First-principles data

At the HSE06+D3 level, tetragonal AgGaTe<sub>2</sub> in I-42d, no. 122 shows an electronic permittivity of 8.72, a lowest optical vibration at Γ of 27 cm⁻¹ and a highest vibration at Γ, with the longitudinal shift of 232 cm⁻¹. Measurements on it find an electronic permittivity of 11.86 (chalcopyrite, in the basal plane).

At the DFT (r2SCAN) level, tetragonal BeSiSb<sub>2</sub> in I-42d, no. 122 shows a lattice thermal conductivity in its best direction at 300 K by the Boltzmann equation in r2SCAN of 82.67 W/(m K).

According to Boltzmann equation in r2SCAN+rVV10, monoclinic Rb<sub>2</sub>Sn<sub>2</sub>S<sub>3</sub> in P2<sub>1</sub>/c, no. 14 (temperature: 300) has a mean lattice thermal conductivity at 300 K by the Boltzmann equation in r2SCAN of 0.44 W/(m K), a lattice thermal conductivity in its worst direction at 300 K by the Boltzmann equation in r2SCAN of 0.34 W/(m K), a ratio of the best direction's lattice thermal conductivity to the worst's at 300 K by the Boltzmann equation in r2SCAN of 1.74, a mean width of the phonons, as a share of their frequency, at 300 K by the Boltzmann equation in r2SCAN of 5.15 % and a share of the lattice thermal conductivity that is tunnelling between modes at 300 K by the Boltzmann equation in r2SCAN of 38.21 %.

At the DFT (r2SCAN) level, tetragonal FeGe<sub>2</sub> (312) in I4/mcm, no. 140 shows a surface energy of 1.2 J/m2.

At the Boltzmann equation in r2SCAN level, monoclinic CuHgInTe<sub>3</sub> in Cm, no. 8 shows a share of the lattice thermal conductivity that is tunnelling between modes at 300 K by the Boltzmann equation in r2SCAN of 3.82 % and a mean width of the phonons, as a share of their frequency, at 300 K by the Boltzmann equation in r2SCAN of 3.48 %.

At the r2SCAN+rVV10 level, hexagonal CaAgBi in P6<sub>3</sub>mc, no. 186 shows a volume of 26 Å³/atom.

According to rev-vdW-DF2, tetragonal Al<sub>2</sub>TeSe<sub>2</sub> in I4<sub>1</sub>md, no. 109 has a formation energy of -0.7 eV/atom.

According to evGW0 from r2SCAN, mullite-type Bi<sub>2</sub>Ga<sub>4</sub>O<sub>9</sub> has a least direct gap by evGW0 of 5.17 eV. In experiments on Bi2Ga4O9 (Pbam), the band gap is 2.75 eV (powder).

According to r2SCAN, at 300 K with vibrations, cubic Mo<sub>3</sub>Mn<sub>3</sub>C in Fd-3m, no. 227 has a volume at 300 K with vibrations by r2SCAN of 13.07 Å³ per atom.

According to Boltzmann equation in r2SCAN+rVV10, with Cd's mass set to 200.6, monoclinic Hg<sub>2</sub>CdTe<sub>3</sub> in Cc, no. 9 (temperature: 300, mass of: Cd, mass: 200.6) (remark: without scattering by electrons) has a mean lattice thermal conductivity at 300 K by the Boltzmann equation in r2SCAN, with one element's mass changed of 0.66 W/(m K), a lattice thermal conductivity in its best direction at 300 K by the Boltzmann equation in r2SCAN, with one element's mass changed of 0.69 W/(m K), a lattice thermal conductivity in its worst direction at 300 K by the Boltzmann equation in r2SCAN, with one element's mass changed of 0.62 W/(m K), a ratio of the best direction's lattice thermal conductivity to the worst's at 300 K by the Boltzmann equation in r2SCAN, with one element's mass changed of 1.11, a mean lattice thermal conductivity with one isotope of each element at 300 K by the Boltzmann equation in r2SCAN, with one element's mass changed of 0.67 W/(m K) and a lattice thermal conductivity along a at 300 K by the Boltzmann equation in r2SCAN, with one element's mass changed of 0.68 W/(m K).

According to DFT (r2SCAN), orthorhombic Y<sub>2</sub>Se<sub>2</sub>S in Immm, no. 71 has a lattice thermal conductivity in its best direction at 300 K by the Boltzmann equation in r2SCAN of 10.01 W/(m K).

At the rev-vdW-DF2 level, Y2O2(CN2) in P-3m1 shows a volume of 14 Å³/atom.